Q: What does GGA-PBE give for neutral V_Ti in hexagonal close-packed titanium (36-atom supercell)?
A: The average outward breathing displacement of the defect's nearest neighbours is -0.014 angstrom and the maximum atomic displacement in the host lattice is 0.044 angstrom.

Task: estimate the GW (G₀W₀@PBE) result for CaMgF₄ (space group #123).
Answer: computed energy band gap 10.0 eV

Q: What does r²SCAN give for the (1 0 0) ZrTiCoSi₂ surface (space group #119) (d_slab = 7.6 Å) (remark: doubtful)?
A: The electron work function is 4.0 eV.

Task: estimate the r2SCAN+D3(BJ) result for HfSn₂S₅Se (space group #8).
Answer: cell volume per atom 24 Å3/atom

Task: estimate the GGA-PBEsol result for CdCoF4 (space group Cmmm).
Answer: unit-cell edge length a 6.927 angstrom, unit-cell edge length b 6.947 angstrom, c 3.318 angstrom, density ρ 5.146 g/cm³, average nearest-neighbor distance 2.051 angstrom and closest atom–atom distance 1.976 angstrom

Q: What does PET-OMat-S (machine-learned potential) give for Ru2Fe4CoNi5 (space group I4mm)?
A: The Hill shear modulus is 90.44 GPa, the VRH Young's modulus is 234.4 GPa, the highest zone-center phonon frequency of the computed cell is 272.9 cm^-1, the Poisson's ratio (Voigt–Reuss–Hill average) is 0.296, the polycrystalline P-wave velocity is 5.818 km s⁻¹ and the speed of sound (shear waves, polycrystal) is 3.131 km s⁻¹.

Task: estimate the r2SCAN+D3(BJ) result for Au_Be in beryllium dibromide (space group #152) (1 of 9 replaced) (remark: doubtful: it includes the strain energy of another functional's geometry).
Answer: substitutional energy 3.6 eV

Q: What does optB88-vdW give for the (0 1 0) TaNb₃AsP₃ surface (space group #8) (d_slab = 8.4 Å) (remark: doubtful: it includes the strain energy of another functional's geometry)?
A: The surface energy γ is 2.7 J/m2.

Task: estimate the r²SCAN result for the (110) surface of GeSiC2 (space group I-42d) (11.1 Å film, hydrogen-capped).
Answer: ionization potential (IP) 5.0 eV

Q: What does GGA-PBEsol give for neutral V_Co in delafossite PtCoO₂ (pure-element reservoirs, 28-atom supercell)?
A: The formation energy E_f is 2.5 eV.

When SnS2 (P-3m1) is measured, the electron affinity is 4.24 eV.
Q: What does PBE+D3(BJ) give for a two-dimensional crystal of 4H-stannic sulfide (5-layer stack) (remark: doubtful)?
A: The conduction band minimum below the vacuum level is 5.3 eV.

Task: estimate the PBE+D3(BJ) result for Mo_W in NbWSe₄ (space group #164) (1 of 6 replaced).
Answer: average DOS within approximately ±0.4 eV of the Fermi level 0.386 states/eV per atom

Task: estimate the GGA-PBE result for the (010) surface of CuSe2 (space group Pnnm) (15.3 Å film) (remark: doubtful: it includes the strain energy of another functional's geometry).
Answer: surface energy γ 0.2 J/m2

Q: What does r2SCAN+SOC give for the (0001) ThCd₃ surface (space group #194) (d_slab = 4.9 Å) (remark: doubtful)?
A: The average DOS within approximately ±0.2 eV of the Fermi level is 1.098 states/eV per atom.

When NbNO (P21/c) is measured, the band gap is 2.1 eV (film).
Q: What does GGA-PBE give for the (1 1 0) NbNO surface (space group #109) (d_slab = 7.0 Å)?
A: The computed energy band gap is 1.8 eV.

Task: estimate the GGA-PBE result for the (001) surface of Ni3GeSi2 (space group Pmmn) (9.5 Å film).
Answer: average DOS within approximately ±0.2 eV of the Fermi level 0.298 states/eV per atom